Computed values

At the PBEsol level, cubic antiperovskite Ca3NSb shows a compression modulus of 62 GPa.
According to PBEsol, AlB2N3 in I-4m2 has a compression modulus of 302 GPa.
According to AM05, omega-Ti has a compression modulus of 118 GPa. Experiment gives it a bulk modulus of 107 GPa (equation of state from high pressure-temperature diffraction).
According to SevenNet-0 (machine-learned potential), VWC2 in P-6m2 has a compression modulus of 310 GPa.
According to PBEsol, antiperovskite InTi3N has a compression modulus of 167 GPa.
According to PBE, ZnSnSb2 in I-42d has a compression modulus of 42 GPa. Experiment gives it a bulk modulus of 52.6 GPa (polycrystal, from pulse-echo speeds of sound extrapolated to zero porosity).
At the PBEsol level, ordered Ga0.5Al0.5Sb in I-42d shows a compression modulus of 53 GPa.
According to PBEsol, L12 Pd3Ti in Pm-3m has a compression modulus of 208 GPa.
According to r2SCAN, TiCuAg in P3m1 has a compression modulus of 116 GPa.
At the PBEsol level, ZnGeN2 in R-3m (biaxial ε∥ = +0.5%, (0001) plane) shows a compression modulus of 209 GPa.
At the PBEsol level, rutile GeO2 in P4_2/mnm shows a compression modulus of 229 GPa. In experiments on it, the bulk modulus is 258.85 GPa (rutile, 293 K, adiabatic, Hill average of single-crystal constants, ultrasonic pulse).
At the PET-OMAD-S (machine-learned potential) level, NbV in Pm-3m shows a compression modulus of 151 GPa. As measured, NbV (alloy, Im-3m) has a bulk modulus of 153.8 GPa (from elastic constants measured by in-situ neutron diffraction).
At the LDA level, rock-salt BaO in Fm-3m shows a compression modulus of 86 GPa. In experiments on it, the bulk modulus is 66.2 GPa (halite, isothermal).
At the PBEsol level, anti-CdI2-type Ta2C (at a pressure of 6 GPa) shows a compression modulus of 298 GPa.
At the PET-OMAD-S (machine-learned potential) level, AgAl3 in Pm-3m shows a compression modulus of 91 GPa.
At the PBEsol level, GeSiC2 in P-4m2 (+2% biaxial strain in the (100) plane) shows a compression modulus of 177 GPa.
According to PBEsol, B1 RbCl has a compression modulus of 17 GPa. Measurements on RbCl (Fm-3m) find a bulk modulus of 16.2 GPa (304 K).
According to MACE-MPA-0 (machine-learned potential), Hf2CO in R-3m has a compression modulus of 213 GPa.
According to PET-OMAD-S (machine-learned potential), zinc-blende MgS has a compression modulus of 56 GPa. Measurements on MgS (Fm-3m) find a bulk modulus of 78.9 GPa.
According to PET-OMAD-S (machine-learned potential), LaSr in P4/mmm has a compression modulus of 18 GPa.
According to PET-OMat-S+D3(BJ) (machine-learned potential), MoBeO4 in F-43m has a compression modulus of 80 GPa.
At the PBEsol level, SnSi3 in P-4m2 (-0.8% uniaxial strain along [100]) shows a compression modulus of 78 GPa.
At the PET-OMAD-S (machine-learned potential) level, antifluorite Be2B in Fm-3m shows a compression modulus of 138 GPa. In the lab, it shows a bulk modulus of 124 GPa (298 K, adiabatic).
According to PET-OMAD-S (machine-learned potential), ordered MoAs0.5P0.5 in P-6m2 has a compression modulus of 201 GPa.